DFT results

AlBNAs (R3m), at 6 GPa
functional: PET-OMat-S (machine-learned potential)
average volume per atom: 12 A^3/atom

TlSbTe2 (#166)
functional: rSCAN
average volume per atom: 34 A^3/atom
experimental value: volume = 32.93 Å³/atom (diffraction)